r2SCAN gives the As4Ca3Ga2 (010) surface (space group Pnnm) (Ca termination above As, from the bulk band edges) a CBM depth below vacuum of 2.3 eV.
r2SCAN+rVV10 gives iodine(III) chloride (ICl3) (space group P21/c) a V/N of 30 Å³/atom. Experimentally, ICl3 (P-1) has a volume of 30.47 Å³/atom (diffraction).